DFT results

ordered Fr2KI0.5Cl2.5 [P-3m1, #164] | HSE06 hybrid DFT | V/N 43.6 Å3/atom
HgSrBaGe [P-43m, #215] | DFT (PBEsol) | V/N 30.6 Å3/atom
Zn2CaO3 [Immm, #71] | optB88-vdW | V/N 11.7 Å3/atom
NbTaO5 [Pm, #6], at 2.5 GPa | DFT (PBEsol) | V/N 13.6 Å3/atom
Au2Li7 [P-31m, #162] | DFT (PBEsol) | V/N 16.4 Å3/atom
W2Zr2S5Se3 [P3m1] | r2SCAN+rVV10 | V/N 21.5 Å3/atom
MnTa5 [Cmmm, #65] | r2SCAN meta-GGA | V/N 16.8 Å3/atom
RuPu [Pm-3m, #221] | r2SCAN meta-GGA (remark: doubtful) | V/N 19.6 Å3/atom; vs experimental value: volume = 19.03 Å³/atom (diffraction)
OsCoYGe2 [I-4m2, #119] | r2SCAN meta-GGA | V/N 16.8 Å3/atom
Tl2Ti6O [Fm-3m, #225] | DFT (PBEsol) | V/N 15.8 Å3/atom
Sn2In2Au5 [P-3m1, #164], at 2 GPa | BEEF-vdW | V/N 23.1 Å3/atom
TlAlW2O8 [P-3m1] | HSE06 hybrid DFT | V/N 17.3 Å3/atom
MnCo3Ga2 [P-3m1], at 6 GPa | r2SCAN meta-GGA | V/N 11.2 Å3/atom
wurtzite SnC | DFT (PBEsol) | V/N 15.9 Å3/atom
tetragonal CrB, at 10 GPa | PET-OMat-S (machine-learned potential) | V/N 8.1 Å3/atom; vs experimental value: CrB (Cmcm) at ambient pressure: volume = 8.50 Å³/atom (diffraction)
SrCaW2O8 [I-4] | GAM | V/N 14.6 Å3/atom
Mg2LaSi2 [P4/mmm] | r2SCAN meta-GGA | V/N 21.6 Å3/atom
Y3InN2 [P63/mmc] | DFT (PBEsol) | V/N 18.4 Å3/atom
NdSb2O4Cl [P4/mmm, #123] | DFT (PBEsol) | V/N 15.7 Å3/atom
RhPbF6 [R-3, #148] | DFT (PBEsol) | V/N 15.4 Å3/atom
Yb2PdPtSb2 [P-4m2] | HSE06 hybrid DFT | V/N 24.3 Å3/atom
GaAgMg2Te3Se [Cm, #8] | DFT (PBEsol) | V/N 29.9 Å3/atom
YGeNO2 [Imma, #74] | DFT (PBEsol) | V/N 10.7 Å3/atom
ordered In0.5Al0.5BP2 [P3m1, #156], under biaxial strain of -1.5% in the (0001) plane | DFT (PBEsol) | V/N 16.3 Å3/atom
C6H18B3Cl6N3Pb3 [R3c, #161] | SevenNet-0+D3(BJ) (machine-learned potential) | V/N 13.5 Å3/atom
YNiIn [P-62m] | r2SCAN meta-GGA | V/N 20.0 Å3/atom
Sn4Si7C [Pm, #6] | PET-OMAD-S (machine-learned potential) | V/N 22.0 Å3/atom
HgZnSe2 [Pmc21] | HSE06 hybrid DFT | V/N 26.2 Å3/atom
Pd6Se [R-3m, #166], uniaxial [1-100] strain of +1% | PET-OMat-S (machine-learned potential) | V/N 15.7 Å3/atom
Pt3Sc2Mg2 [R-3m, #166], under biaxial strain of -1.5% in the (0001) plane | DFT (PBEsol) | V/N 18.0 Å3/atom
Ni3Nb [R-3m, #166] | SevenNet-l3i5 (machine-learned potential) | V/N 12.4 Å3/atom; vs experimental value: Ni3Nb (Pmmn): volume = 12.44 Å³/atom (diffraction)
Cr5B3 [I4/mcm, #140] | MACE-MPA-0 (machine-learned potential) | V/N 9.2 Å3/atom; vs experimental value: volume = 9.18 Å³/atom (diffraction)